DFT results

- Bi2MoO6 (P21/c): BLYP (remark: it relaxed far from the starting structure; of the electrons alone, at long wavelengths) RI 2.21, birefringence Δn 0.0144
- rock-salt SrS (Fm-3m, no. 225): DFT-PBEsol cell volume per atom 26.6 A^3/atom [measured: volume 27.14 Å³/atom (diffraction)]